K3La2NdTe6 (space group C2/m, #12) by r2SCAN+rVV10 -> V/N 38 Å^3/atom
TlPbGaS3 (space group Cmcm, #63) by r2SCAN+rVV10 -> V/N 27 Å^3/atom
TaV2InC2 (space group P6_3/mmc, #194) by DFT (r2SCAN) -> V/N 13 Å^3/atom
ZnGeF6 (space group P-31c) by DFT (r2SCAN) -> V/N 11 Å^3/atom
RbGeF5 (space group P4/mmm, #123) by DFT (r2SCAN) -> V/N 17 Å^3/atom
o-TmMnO3 by r2SCAN+U -> V/N 11 Å^3/atom
Hf2ON2 (space group Cc, #9) by DFT (r2SCAN) -> V/N 13 Å^3/atom
La2TeS (space group R-3m, #166) by r2SCAN+rVV10 -> V/N 29 Å^3/atom
Sr4ScRh2O9 (space group P321) by DFT (r2SCAN) -> V/N 14 Å^3/atom
C4H14F2N2O10P2U2 (space group P-1, #2) by r2SCAN+rVV10 -> V/N 10 Å^3/atom
Sc6CS3 (space group P2_1/c, #14) by DFT (r2SCAN) -> V/N 18 Å^3/atom
MgV5O12 (space group P1, #1) by r2SCAN+U -> V/N 11 Å^3/atom
CeAg2CuCl8 (space group P-1) by r2SCAN+rVV10 -> V/N 24 Å^3/atom
C16H16O14U (space group P-1, #2) by r2SCAN+rVV10 -> V/N 9 Å^3/atom; vs measured: volume = 9.72 Å³/atom (150 K, diffraction)
Y2InSe (space group Cmcm, #63) by r2SCAN+rVV10 -> V/N 26 Å^3/atom
Ba2AcNpN4 (space group P2/m, #10) by DFT (r2SCAN) -> V/N 20 Å^3/atom
Sr2CrRuO6 (space group C2/m) by r2SCAN+U -> V/N 12 Å^3/atom
Rb2Hg2Te2S (space group C2/m) by r2SCAN+rVV10 -> V/N 35 Å^3/atom
NaSi2N3 (space group Cmc21) by DFT (r2SCAN) -> V/N 11 Å^3/atom; vs measured: volume = 10.59 Å³/atom (293 K, diffraction)
Tl2PuSbTe4 (space group P2/m, #10) by r2SCAN+rVV10 -> V/N 35 Å^3/atom
CaCu2Ga (space group R-3m, #166) by DFT (r2SCAN) -> V/N 19 Å^3/atom
Y4GaCSb (space group Cmcm) by DFT (r2SCAN) -> V/N 25 Å^3/atom
Zr2Rh2Ge (space group C2/c, #15) by DFT (r2SCAN) -> V/N 17 Å^3/atom
Ta3Nb3Sb2 (space group Pmm2) by DFT (r2SCAN) -> V/N 18 Å^3/atom
Pd5TlSb (space group P4/mmm, #123) by DFT (r2SCAN) -> V/N 18 Å^3/atom
Y3Pd2Sn3 (space group Cmcm, #63) by DFT (r2SCAN) -> V/N 24 Å^3/atom
Hg3SiS2F6 (space group P-3m1, #164) by r2SCAN+rVV10 -> V/N 17 Å^3/atom
RuSn (space group Pm-3m) by DFT (r2SCAN) -> V/N 17 Å^3/atom
NbMnAs (space group P-62m, #189) by DFT (r2SCAN) -> V/N 15 Å^3/atom
Sr2AgNpO6 (space group C2/m, #12) by DFT (r2SCAN) -> V/N 15 Å^3/atom
Rb3AgTe2 (space group R-3c, #167) by r2SCAN+rVV10 -> V/N 46 Å^3/atom
LaCuAu4Ga2 (space group R-3m) by DFT (r2SCAN) -> V/N 19 Å^3/atom